MnSnTeO6 (P321): theory against experiment

Net moment
- calculated, r2SCAN+U: 0.186 μB/atom
- expt.: 0.5444 μB (saturation moment per atom, chiral trigonal, MnSb2O6 type, powder, 2.5 K, pulsed-field magnetisation)